- monoclinic Al5P2As3 (C2, No. 5): PET-MAD-S 1.6 (machine-learned potential) heat of formation -0.66 eV atom⁻¹
- SnSc4Te7 (P-3m1): r2SCAN+rVV10 effective mass of electrons 0.73 m0
- trigonal RbGeAs (P3m1, No. 156), lattice parameters set to KGeAs values: HSE06 computed direct gap Eg,dir 0.569 eV
- monoclinic PtAs2 (C2/c, No. 15): r²SCAN effective mass of electrons 0.18 m0
- Pd2In3 (P-3m1): r²SCAN heat of formation -0.56 eV atom⁻¹; vs expt.: formation enthalpy = -285 kJ/mol, or -0.5908 eV/atom (300 K, high-temperature direct drop calorimetry)
- trirutile Bi2MgO6, +2% [001] uniaxial strain: r²SCAN strain averaged over the two transverse directions -0.667 %
- monoclinic Al3Ni (C2/m, No. 12), +1% [100] uniaxial strain: HSE06 (remark: doubtful: it relaxed to a cell whose proportions differ from the given one's by over 8%) atomic volume 14.2 Å³/atom
- monoclinic HgLi2SiS2Se2 (C2, No. 5): PET-OMat-S (machine-learned potential) atomic volume 22.8 Å³/atom
- MgHgZn2Te4 (P3m1): PET-OMat-S (machine-learned potential) (remark: without LO-TO splitting) highest Γ-point phonon frequency 261 cm⁻¹
- hexagonal Al3NbTi2 (P-6m2, No. 187): r²SCAN D(E) averaged from about 0.2 eV below to about 0.2 eV above EF 0.995 states/eV per atom, free-carrier plasma energy averaged over all directions 4.491 eV, intraband plasma frequency ωp (E ∥ ab) 5.216 eV, ħω_p,c 2.470 eV, ⟨ρλ⟩ (orientational average) 9.293 10⁻¹⁶ Ω m², basal-plane resistivity scaling figure of merit (ρ0λ) 7.230 10⁻¹⁶ Ω m²
- tetragonal Zn2AuTa3 (P4/mmm, No. 123): HSE06 bulk modulus K 174 GPa
- cubic CoIrZrMg (F-43m, No. 216), biaxially strained by +3% in the (110) plane: r²SCAN ρ_calc 9.495 g/cm3, average nearest-neighbor distance ⟨dNN⟩ 2.700 angstrom, shortest Zr–X distance (X in the first shell) 2.697 angstrom, distance from zirconium to the furthest atom in its first coordination sphere 2.808 angstrom, strain along the (110) plane normal -2.322 %
- IrGaO4 (Cmmm): SevenNet-0 (machine-learned potential) atomic volume 10.9 Å³/atom
- monoclinic SrLi2I4 (C2/m, No. 12): PBEsol (remark: doubtful) effective mass of electrons 0.64 m0
- orthorhombic Ni2Ca3O5 (Immm, No. 71): PBEsol (remark: doubtful) heat of formation -2.16 eV atom⁻¹
- hexagonal Nb2ZnB6 (P6/mmm, No. 191): PET-OMat-S (machine-learned potential) lowest q = 0 optical phonon frequency ν_opt (minus sign if imaginary) 96.95 cm⁻¹